Computed values

compound & symmetry & system & method & remark & result & measured \\
\hline
GeSb2Se4 & R3m, no. 160 & In-for-Ge substitution, 1 in 4 & DFT-LDA & doubtful & substitution energy -0.48 eV & - \\
BiSb3Te6 & Cm, no. 8 & two-dimensional crystal, 1 layer & PBE+D3(BJ) & - & electron affinity 4.20 eV & - \\
CuInSTe & R3m & - & PET-OMAD-S (machine-learned potential) & - & elastic constant C44 14.93 GPa; Poisson's ratio (Hill average) 0.379; longitudinal speed of sound in a polycrystal 3.716 km/s; transverse speed of sound in a polycrystal 1.638 km/s; elastic Debye temperature 186.9 K & - \\
Zn2InAlGa2O8 & Cm & - & DFT (PBE) & - & electron effective mass 0.22 electron masses & - \\
NiSi2Ti (100) & Pmn2_1, no. 31 & 5.7 Å film & DFT (PBEsol) & - & surface energy 1.68 J/m² & - \\
ordered ZnS0.5Se0.5 (11-20) & R3m, no. 160 & 5.8 Å film & RPBE & - & ionization energy 5.71 eV & - \\
AuCuSb2 (10-10) & P-3m1, no. 164 & 7.4 Å film & DFT (PBEsol) & doubtful & density of states within about 0.2 eV of the Fermi level 0.290 states/eV per atom & - \\
MoSSe & Cm & sheet, 2 layers & DFT-LDA & - & calculated band gap 1.14 eV & MoSSe (P3m1): optical gap 1.78 eV (film, 1 layer, 0 K, photoluminescence of the neutral exciton) \\
CoMoSi & F-43m, no. 216 & Ru-for-Co substitution, 25% Ru & revPBE & doubtful & density of states within about 0.4 eV of the Fermi level 0.804 states/eV per atom & - \\
LaSbTe & P4/nmm, no. 129 & neutral interstitial Te, 24-atom cell & DFT (PBE) & doubtful & density of states within about 0.4 eV of the Fermi level 0.370 states/eV per atom & - \\
LaLi3PSb & P3m1, no. 156 & - & WC & - & calculated widest gap near the Fermi level 0.328 eV; calculated gap between filled and empty levels 0.328 eV & - \\
InAlN2 & R3m & (11-20) surface, 8.3 Å film & PBEsol+D3 & - & ionization energy 5.08 eV & - \\
AlN & Fm-3m & - & MEAM (force field) & - & volume 8.6 Å³ per atom & AlN (P63mc): volume 10.43 Å³/atom (diffraction) \\
diamond cubic Si & Fd-3m & (111) surface, 6.3 Å film, hydrogen-capped & PW91 & - & calculated smallest direct gap 1.957 eV & bulk Si (Fd-3m): smallest direct gap 3.5 eV (single crystal, approximate) \\
WMoSe4 & C2/m & sheet, 3 layers & PBE+D3(BJ) & - & calculated band gap 0.98 eV & Mo0.5W0.5Se2 (monolayer, P63/mmc): optical gap 1.65 eV (monolayer, 12 K, photoluminescence) \\
alpha-quartz silicon dioxide (0001) & - & 10.9 Å film & HSEsol & - & electron affinity 4.31 eV & SiO2 (phase not stated): electron affinity 0.9 eV \\